With PET-OMat-S (machine-learned potential), we obtain for Pb2CdSSe2 (Imm2) (remark: without LO-TO splitting) a highest-frequency Γ mode without LO–TO splitting of 176 cm^-1.
Calculations on MgCrF6 (P312) with PBEsol (remark: without LO-TO splitting) yield a highest-frequency Γ mode without LO–TO splitting of 618 cm^-1.
With EAM (force field), we obtain for Cu2AgNi (No. 160) (remark: without LO-TO splitting) a highest-frequency Γ mode without LO–TO splitting of 274 cm^-1.
With PET-OMat-S (machine-learned potential), we obtain for HfBaAs2 (No. 194) (remark: without LO-TO splitting) a highest-frequency Γ mode without LO–TO splitting of 190 cm^-1.
With PBEsol, we obtain for HfTiNbN3 (P3m1) (remark: without LO-TO splitting) a highest-frequency Γ mode without LO–TO splitting of 570 cm^-1.
Calculations on SnAg4Au (No. 38) with MACE-MPA-0 (machine-learned potential) (remark: without LO-TO splitting) yield a highest-frequency Γ mode without LO–TO splitting of 133 cm^-1.
With SevenNet-l3i5 (machine-learned potential), we obtain for RuNb2Ta2 (No. 139) (remark: without LO-TO splitting) a highest-frequency Γ mode without LO–TO splitting of 190 cm^-1.
With PBEsol, we obtain for SnPd2Ca (No. 59) (remark: without LO-TO splitting) a highest-frequency Γ mode without LO–TO splitting of 210 cm^-1.
Calculations on Fr2NaAsBr6 (Fm-3m) with PBEsol (remark: without LO-TO splitting) yield a highest-frequency Γ mode without LO–TO splitting of 186 cm^-1.
Calculations on NiYMg2 (No. 63) with SevenNet-l3i5 (machine-learned potential) (remark: without LO-TO splitting) yield a highest-frequency Γ mode without LO–TO splitting of 235 cm^-1.
With PET-MAD-S 1.6 (machine-learned potential), we obtain for Pd2PtTe6 (No. 148) (remark: without LO-TO splitting) a highest-frequency Γ mode without LO–TO splitting of 174 cm^-1.
With MACE-MPA-0 (machine-learned potential), we obtain for Pb6S5Te (No. 12) (remark: without LO-TO splitting) a highest-frequency Γ mode without LO–TO splitting of 195 cm^-1.
Calculations on SnTe5 (P2/m) with PET-MAD-S 1.6 (machine-learned potential) (remark: without LO-TO splitting) yield a highest-frequency Γ mode without LO–TO splitting of 155 cm^-1.
Calculations on Co4Rh (No. 166) with PET-OMat-S (machine-learned potential) (remark: without LO-TO splitting) yield a highest-frequency Γ mode without LO–TO splitting of 260 cm^-1.
With MACE-MPA-0 (machine-learned potential), we obtain for Ta2RuFe3 (P63/mmc) (remark: without LO-TO splitting) a highest-frequency Γ mode without LO–TO splitting of 255 cm^-1.
With SevenNet-0+D3(BJ) (machine-learned potential), we obtain for LuBiO3 (Pnma) (remark: without LO-TO splitting) a highest-frequency Γ mode without LO–TO splitting of 569 cm^-1.
Calculations on IrMn2Si (No. 216) with PBEsol (remark: without LO-TO splitting) yield a highest-frequency Γ mode without LO–TO splitting of 310 cm^-1.
Calculations on Zn2ZrSc (No. 63) with PET-OMAD-S (machine-learned potential) (remark: without LO-TO splitting) yield a highest-frequency Γ mode without LO–TO splitting of 252 cm^-1.
Calculations on Ta4GeSi (No. 124) with PET-OMat-S (machine-learned potential) (remark: without LO-TO splitting) yield a highest-frequency Γ mode without LO–TO splitting of 418 cm^-1.
Calculations on BiInS2 (No. 12) with SevenNet-l3i5 (machine-learned potential) (remark: without LO-TO splitting) yield a highest-frequency Γ mode without LO–TO splitting of 343 cm^-1.
With PET-OMat-S (machine-learned potential), we obtain for AuAg2In (P-3m1) (remark: without LO-TO splitting) a highest-frequency Γ mode without LO–TO splitting of 157 cm^-1.
With rVV10, we obtain for GaNi3Te2 (No. 194) (remark: without LO-TO splitting) a highest-frequency Γ mode without LO–TO splitting of 294 cm^-1.
Calculations on LaK2O6At (No. 225) with PET-MAD-S 1.6 (machine-learned potential) (remark: without LO-TO splitting) yield a highest-frequency Γ mode without LO–TO splitting of 718 cm^-1.
When ZnV2O6 (C2/m) is measured, the highest zone-centre phonon is 914 cm⁻¹ (powder, Raman). With r2SCAN, we obtain for ZnV2O6 (Amm2) (remark: without LO-TO splitting) a highest-frequency Γ mode without LO–TO splitting of 1078 cm^-1.
Calculations on Co2MoTi3 (No. 123) with MACE-MPA-0 (machine-learned potential) (remark: without LO-TO splitting) yield a highest-frequency Γ mode without LO–TO splitting of 297 cm^-1.
With PBEsol, we obtain for Cu3NiCo3 (No. 160) (remark: without LO-TO splitting) a highest-frequency Γ mode without LO–TO splitting of 290 cm^-1.
Calculations on PbCaBa (No. 129) with PBEsol (remark: without LO-TO splitting) yield a highest-frequency Γ mode without LO–TO splitting of 188 cm^-1.
Calculations on Rh2Sc3 (No. 164) with PET-OMat-S (machine-learned potential) (remark: without LO-TO splitting) yield a highest-frequency Γ mode without LO–TO splitting of 224 cm^-1.
Calculations on GaSiO3 (No. 162) with PBEsol (remark: without LO-TO splitting) yield a highest-frequency Γ mode without LO–TO splitting of 796 cm^-1.
Calculations on NiTaSi (No. 166) with MACE-MPA-0 (machine-learned potential) (remark: without LO-TO splitting) yield a highest-frequency Γ mode without LO–TO splitting of 310 cm^-1.
Calculations on Cs5F4Cl (No. 12) with PBEsol (remark: without LO-TO splitting) yield a highest-frequency Γ mode without LO–TO splitting of 195 cm^-1.
Calculations on NiRuTa2Si2 (No. 160) with PBEsol (remark: without LO-TO splitting) yield a highest-frequency Γ mode without LO–TO splitting of 334 cm^-1.